Simulation summary

barium iridium hydride (Ba2IrH5) [#31] by r2SCAN+rVV10 → theoretical density 6.06 g/cc, decomposition energy (negative if stable) 7 meV per atom, cohesive energy E_c 3.62 eV atom⁻¹
strontium oxide (SrO2) [#15] by r²SCAN → magnetic moment per atom 0.0 Bohr magnetons per atom
TaO2(ClO2) [#1] by r2SCAN+rVV10 → theoretical density 5.32 g/cc, cohesive energy E_c 5.15 eV atom⁻¹
AgGaTe2 [I-42d] by HSE06 → calculated E_g (direct) 1.24 eV [lab value: band gap 1.32 eV (chalcopyrite, direct)]
actinium copper antimonide (AcCuSb2) [#129] by phonons alone in r2SCAN, at 300 K → r2SCAN electron mean free path at 300 K 4.2 nm
Ag2TaNbO6 [R3] by r2SCAN, of the electrons alone, at long wavelengths → refractive index n 2.457, optical birefringence 0.070
Li2SeCl6 [#149] by time-dependent LDA → main EELS peak energy (TDDFT) 21.5 eV
CaMgCu2As2 [P-3m1] by r²SCAN → average volume per atom 18 Å^3/atom
LiLaSn [F-43m] by r²SCAN → theoretical density 5.43 g/cc, decomposition energy (negative if stable) 153 meV per atom, cohesive energy E_c 3.56 eV atom⁻¹, electronic density of states at the Fermi level N(E_F) 0.11 per eV per atom
intermetallic SrZn2Al2 [#139] by PBEsol → electron-phonon resistivity at 300 K 10 μΩ cm
lanthanum osmium bromide (La4OsBr4) [#15] by r²SCAN → calculated E_g (direct) 0.61 eV
lithium silver iodide (LiAgI2) [#26] by DD-RSH-CAM with spin-orbit coupling → calculated band gap 4.7 eV
lithium magnesium vanadium oxide (LiMgVO4) [#63] by r²SCAN → theoretical density 3.04 g/cc, decomposition energy (negative if stable) 134 meV per atom, cohesive energy E_c 5.36 eV atom⁻¹
Y3BCF [P-3m1] by r²SCAN → calculated band gap 0.0 eV
2H-WSeS by r2SCAN+D4 → calculated band gap 1.1 eV [lab value: WSeS (P3m1): optical gap 1.84 eV (film, 1 layer, photoluminescence band centre)]
silver copper selenide (AgCuSe) [#63] by HSE06 → average volume per atom 21 Å^3/atom [lab value: AgCuSe (Pmmn): volume 17.57 Å³/atom (diffraction)]